Simulation summary

PET-OMat-S (machine-learned potential) predicts that Al7P4As2Sb in R3m, No. 160 has a lowest ω_opt(Γ) (< 0 if imaginary) of 41.34 cm⁻¹, a κ_l,avg (300 K) of 25.12 W/mK, a lattice thermal conductivity perpendicular to the c axis at room temperature of 31.84 W/mK, a κ_ph ∥ c at room temperature of 11.67 W/mK and a mean κ_lat of the monoisotopic crystal at room temperature of 25.22 W/mK.
r2SCAN meta-GGA predicts that Ti2Rh in Fd-3m, No. 227 has a mass density of 7.283 g cm⁻³, a mean nearest-neighbor separation of 2.665 Å, a unit-cell edge length a of 7.129 Å and a Ti-site bond length averaged over the 6 nearest neighbours of 2.520 Å. When Ti2Rh (phase not stated) is measured, the density is 6.76 g/cm³.
HSE06 hybrid DFT predicts that SrMgCu2Si2 in P-3m1 has a lowest ω_opt(Γ) (< 0 if imaginary) of 94.81 cm⁻¹.
OFR2 predicts that NaScS2 in P-3m1, No. 164 has a formation energy from the elements of -1.88 eV/atom.
r2SCAN meta-GGA gives LaTaN2O in Ima2, No. 46 (remark: without LO-TO splitting) a highest optical phonon frequency at Γ of 911 cm⁻¹.
optB88-vdW gives TiTa2Ru in Immm, No. 71 an electronic DOS in a window of about ±0.2 eV centered on the Fermi energy of 0.607 states/eV per atom and a ⟨v_F⟩ of 5.008 10⁵ m/s.
DFT-LDA predicts that Rb2Na2SeTe in P4mm, No. 99 (remark: without LO-TO splitting) has a highest optical phonon frequency at Γ of 199 cm⁻¹.
HSE06 hybrid DFT predicts that GdGa3O6 in R3, No. 146 ([0001] axis strained uniaxially by +2.4%) has a magnetic moment per atom of 0.70 μB/atom.
DFT (PBEsol) predicts that NbVMo in P3m1, No. 156 has an electronic DOS in a window of about ±0.2 eV centered on the Fermi energy of 1.073 states/eV per atom, a ⟨v_F⟩ of 3.972 10⁵ m/s, a Voigt–Reuss–Hill shear modulus of 62.34 GPa, a Young's modulus (Voigt–Reuss–Hill average) of 170.5 GPa, an elastic tensor component C11 of 297.0 GPa and an elastic tensor component C12 of 168.1 GPa. Experiment gives NbVMo (alloy, Im-3m) a shear modulus of 61.1 GPa (Hill average of constants from in-situ neutron diffraction) and a Young's modulus of 167.9 GPa (Hill average of constants from in-situ neutron diffraction).
r2SCAN meta-GGA gives orthorhombic perovskite LaGaO3 (+0.75% equibiaxial strain in (001)) a lowest ω_opt(Γ) (< 0 if imaginary) of 72.11 cm⁻¹, a mean high-frequency relative permittivity of 4.630 and a zero-frequency electronic refractive index (directional average) of 2.152.
HSE06 hybrid DFT predicts that SrCu2Te2 in I4/mmm, No. 139 ([100] axis strained uniaxially by -2.4%) has an atomic volume of 24.4 Å^3/atom.
GW (G0W0 from HSE06) predicts that CsRbLi4BiSb in Pmm2, No. 25 (P = 8 GPa) has a theoretical bandgap of 2.12 eV.
DFT (PBEsol) gives Ga4SiO8 in C2/m, No. 12 (+4.5% equibiaxial strain in (001)) an energy relative to the unstrained structure of 42.70 meV atom⁻¹ and an average in-plane normal stress (+ tensile, − compressive) of 13.92 GPa.
HSE06 hybrid DFT gives Mg2TiNbO6 in R3, No. 146 a magnetic moment per atom of 0.10 μB/atom.
PET-OMat-S (machine-learned potential) predicts that Zr2TiNbN4 in P3m1, No. 156 has a formation energy from the elements of -1.54 eV/atom.
HSE06 hybrid DFT predicts that Nb2Ta2GeSi in P4mm, No. 99 has a formation energy from the elements of -0.48 eV/atom.
r2SCAN meta-GGA predicts that Ga2Al4AsSb5 in P3m1 has an electron band mass of 0.10 m_0.
TPSS predicts that MgLu3N in Pm-3m, No. 221 has an atomic volume of 19.1 Å^3/atom.
optB88-vdW predicts that YRu2P2 in I4/mmm, No. 139 has an atomic volume of 16.0 Å^3/atom.
revTPSS predicts that SrCaNBr in R-3m has a formation energy from the elements of -1.44 eV/atom.
MACE-MPA-0 (machine-learned potential) predicts that ZrRu4Al3 in P4/mmm, No. 123 has a B_0 of 190 GPa.
PBEsol+DMFT predicts that Ti3Mo2Pd in P4/mmm, No. 123 has a largest local d moment surviving at long times in the paramagnet of 0.145 μB, a maximum instantaneous local moment of a d shell of 1.771 μB and a QP mass enhancement of 1.152.
r2SCAN meta-GGA gives CsLiGeF6 in P312, No. 149 (+3% equibiaxial strain in (0001)) an energy relative to the unstrained structure of 4.602 meV atom⁻¹ and an average in-plane normal stress (+ tensile, − compressive) of 1.393 GPa.
HSE06 hybrid DFT predicts that Sc3Rb2CuO6 in C2/m, No. 12 has a theoretical bandgap of 4.21 eV.